DFT results

At the DFT-HSE06 level, tetragonal K$_{2}$NaLiSe$_{2}$ (space group P$\bar{4}$m2) shows a theoretical smallest direct gap of 3.356 eV.
As measured, ZnO (adamantine, P63mc) has a band gap of 3.3 eV (300 K). According to GW (G₀W₀@HSE06), rock-salt ZnO has a theoretical smallest direct gap of 4.375 eV.
According to DFT-HSE06, K2CdTiO4 (space group I-4) has a theoretical smallest direct gap of 4.946 eV.
At the DFT-r2SCAN level, In₂AuAlSb₂P₂ (space group P1, triclinic) shows a theoretical smallest direct gap of 0.893 eV.
According to GFN1-xTB (tight binding), tetragonal Ag$_{3}$CuCl$_{4}$ (space group I$\bar{4}$2m) ((100) in-plane biaxial strain of +1.2%) has a theoretical smallest direct gap of 1.846 eV.
At the r²SCANh level, monoclinic Mg$_{2}$HfO$_{4}$ (space group C2/m) shows a theoretical smallest direct gap of 5.331 eV.
At the DD-r²SCANH level, rhombohedral BeZn$_{4}$SSe$_{4}$ (space group R3m) shows a theoretical smallest direct gap of 3.255 eV.
At the SCAN+rVV10 level, tetragonal ScCuOSe (space group P4/nmm) (with the lattice vectors of ScCuOS) shows a theoretical smallest direct gap of 2.069 eV.
At the r²SCAN0+SOC level, cubic Ga$_{2}$Si$_{2}$O$_{7}$ (space group Fd$\bar{3}$m) shows a theoretical smallest direct gap of 5.408 eV.
According to AM05, Ga5AlN6 (space group P31m) has a theoretical smallest direct gap of 2.376 eV.
At the DFT-HSE06 level, monoclinic In$_{3}$GaSeS$_{3}$ (space group Pm) ((001) in-plane biaxial strain of -1%) shows a theoretical smallest direct gap of 2.554 eV, an energy relative to the unstrained cell of 0.670 meV/atom and a mean in-plane stress, positive in tension of -0.429 GPa.
According to DFT (LDA), tetragonal ScInN$_{2}$ (space group P4/nmm) ((001) in-plane biaxial strain of +0.75%) has a theoretical smallest direct gap of 0.512 eV.
As measured, unstrained V2O5 (Pmmn) has a smallest direct gap of 2.3 eV (powder, diffuse reflectance). At the DFT (LDA) level, B-V$_{2}$O$_{5}$ ((010)-plane biaxial strain: +4.5%, cell clamped out of plane) shows a theoretical smallest direct gap of 1.516 eV.
According to AM05, rhombohedral BaSrTe$_{2}$O$_{8}$ (space group R$\bar{3}$) has a theoretical smallest direct gap of 2.538 eV.
At the DFT-HSE06 level, monoclinic Mg$_{2}$CdZnSe$_{4}$ (space group Cm) ((001) in-plane biaxial strain of +0.8%) shows a theoretical smallest direct gap of 2.595 eV.
At the DFT-HSE06 level, monoclinic LuGaSe$_{2}$ (space group Pm) shows a theoretical smallest direct gap of 0.756 eV and a hole mass (harmonic mean over directions) of 0.106 m_e.
According to DFT-HSE06, monoclinic Pt$_{2}$Cu$_{2}$AsPS$_{4}$ (space group Cm) (remark: doubtful) has a theoretical smallest direct gap of 1.326 eV.
According to DFT (LDA), In2Sb2S3Se3 (space group R3m) (on the lattice of Bi2Sb2S3Se3) has a theoretical smallest direct gap of 1.093 eV.
According to M06-2X, tetragonal Ba$_{4}$Hf$_{3}$PbO$_{12}$ (space group P4/mmm) has a theoretical smallest direct gap of 5.927 eV.
According to DFT-HSE06, monoclinic AlScIn$_{2}$N$_{4}$ (space group C2/m) has a theoretical smallest direct gap of 3.101 eV.
At the LC-ωPBE level, cubic LiTlC (space group F$\bar{4}$3m) shows a theoretical smallest direct gap of 3.147 eV.
According to GLLB-SC, rhombohedral MgCN$_{2}$ (space group R$\bar{3}$m) ((11$\bar{2}$0) in-plane biaxial strain of +1%) has a theoretical smallest direct gap of 7.080 eV.
According to HISS, Mg3Zn3S4Te2 (space group P3m1) has a theoretical smallest direct gap of 1.475 eV and a hole mass (harmonic mean over directions) of 0.427 m_e.
In the lab, unstrained SiC (3C, F-43m) shows a smallest direct gap of 6.0 eV (298 K). According to DFT-HSE06, orthorhombic SiC (space group Imm2) ((001)-plane biaxial strain: +3%, cell clamped out of plane) has a theoretical smallest direct gap of 2.425 eV.
In the lab, In2Ge2O7 (C2/m) shows a band gap of 4.43 eV. At the DFT-PBEsol level, cubic In$_{2}$Ge$_{2}$O$_{7}$ (space group Fd$\bar{3}$m) shows a theoretical smallest direct gap of 1.389 eV.
At the AM05 level, Pb2ZnSeS2 (space group C2/c) (on the lattice of Pb2SnSeS2) shows a theoretical smallest direct gap of 0.457 eV.
At the r²SCAN+D4 level, cubic Al$_{3}$BN$_{4}$ (space group P$\bar{4}$3m) (P = 1.5 GPa) shows a theoretical smallest direct gap of 3.982 eV.
According to DFT-PBEsol, monoclinic LiSnBr$_{3}$ (space group P2$_{1}$/m) (applied [100]–[010] shear of +1.12%) has a theoretical smallest direct gap of 2.623 eV.
At the SCAN+rVV10 level, monoclinic AgMgInS$_{3}$ (space group Cm) shows a theoretical smallest direct gap of 1.083 eV.
According to r²SCAN+SOC, monoclinic HgIn$_{2}$PbCl$_{4}$ (space group C2/m) has a theoretical smallest direct gap of 1.659 eV.
According to DFT-HSE06, orthorhombic SiPtO$_{4}$ (space group Cmmm) has a theoretical smallest direct gap of 1.768 eV.
According to DD-r²SCANH, tetragonal RbMgAgTe$_{2}$ (space group I$\bar{4}$m2) (+1% axial strain along [001] at fixed cross-section) has a theoretical smallest direct gap of 2.980 eV.